Calculated properties

K3Ca12Bi4Se3Br9 (R32) by r2SCAN meta-GGA -> average volume per atom 31.9 Å^3/atom
monoclinic La8Ga15SbO36 (Cm) by HSE06 hybrid DFT -> average volume per atom 13.5 Å^3/atom
rhombohedral ordered Mg0.5Zn0.5O (R-3m) by HSEsol -> average volume per atom 9.3 Å^3/atom
triclinic AgPdF6 (P-1) by r2SCAN meta-GGA -> average volume per atom 13.3 Å^3/atom; vs experiment: volume = 13.19 Å³/atom (diffraction)
orthorhombic CaVO3 by r2SCAN meta-GGA -> average volume per atom 10.7 Å^3/atom
trigonal Na6Zr14N21 (P-3) by r2SCAN meta-GGA -> average volume per atom 13.3 Å^3/atom
monoclinic Ce8Pt2ZrO20 (C2/m) by r2SCAN meta-GGA -> average volume per atom 13.2 Å^3/atom
rhombohedral Tl2SrO2 (R-3m) by HSE06 hybrid DFT -> average volume per atom 23.6 Å^3/atom
monoclinic ZrMo2O8 (C2/c) by r2SCAN meta-GGA -> average volume per atom 13.1 Å^3/atom; vs experiment: volume = 13.00 Å³/atom (diffraction)
tetragonal SrCu2O4 (I4_1/a) by HSE06 hybrid DFT -> average volume per atom 12.0 Å^3/atom
rocksalt AgCl (Fm-3m) by r2SCAN meta-GGA -> average volume per atom 21.3 Å^3/atom; vs experiment: volume = 21.33 Å³/atom (diffraction)
orthorhombic Zr2TaSi2 (Cmmm) by r2SCAN meta-GGA -> average volume per atom 17.5 Å^3/atom
trigonal Li5Be2Mo8Si14N32 (P-3m1) by r2SCAN+rVV10 -> average volume per atom 9.7 Å^3/atom
rhombohedral Zr12Co15Al32 (R3m) by r2SCAN meta-GGA -> average volume per atom 14.8 Å^3/atom
tetragonal CsCu2NbSe2S2 (P-4) by r2SCAN+rVV10 -> average volume per atom 30.4 Å^3/atom
monoclinic Ti3PtAuC2 (P2/m) by revTPSS -> average volume per atom 12.8 Å^3/atom
rhombohedral ordered ZrSe0.5S1.5 (R-3m) by r2SCAN+rVV10 -> average volume per atom 24.0 Å^3/atom
HgBeO2 (P1) by r2SCAN+rVV10 -> average volume per atom 11.7 Å^3/atom
triclinic Cu6Cd6Al5GeS18 (P1) by r2SCANh -> average volume per atom 20.6 Å^3/atom
SrCdB8O14 (Pm) by r2SCAN meta-GGA -> average volume per atom 8.2 Å^3/atom
tetragonal V3Ni4 (I4/mmm) by r2SCAN meta-GGA -> average volume per atom 11.4 Å^3/atom
Fe2AlB2 (Cmmm) by r2SCAN meta-GGA -> average volume per atom 9.1 Å^3/atom; vs experiment: volume = 9.28 Å³/atom (diffraction)
alpha-Bi2O3 (P2_1/c) by r2SCANh -> average volume per atom 16.7 Å^3/atom; vs experiment: volume = 16.51 Å³/atom (diffraction)
orthorhombic AgMoO2(AsO4) (Pna2_1) by r2SCAN+rVV10 -> average volume per atom 13.0 Å^3/atom
HfPt11B3 (P-6m2) by r2SCAN meta-GGA -> average volume per atom 14.1 Å^3/atom
trigonal In2Ga2V2O11 (P321) by r2SCAN+rVV10 -> average volume per atom 12.6 Å^3/atom
orthorhombic Ti2V2Mo6ZnGe3C8 (Aem2) by r2SCAN meta-GGA -> average volume per atom 11.7 Å^3/atom
alluaudite-type NaCdIn2(PO4)3 by r2SCAN+rVV10 -> average volume per atom 12.7 Å^3/atom; vs experiment: volume = 12.70 Å³/atom (diffraction)
hexagonal Co2NbAl (P6_3/mmc) by r2SCAN meta-GGA -> average volume per atom 13.7 Å^3/atom
cubic La4MgNi (F-43m) by GGA-PBEsol -> average volume per atom 28.7 Å^3/atom
Na2Zr3As3S2 (I4/mmm) by r2SCAN+rVV10 -> average volume per atom 20.9 Å^3/atom
monoclinic Ba11Sb4Te5 (Cc) by r2SCAN+rVV10 -> average volume per atom 42.1 Å^3/atom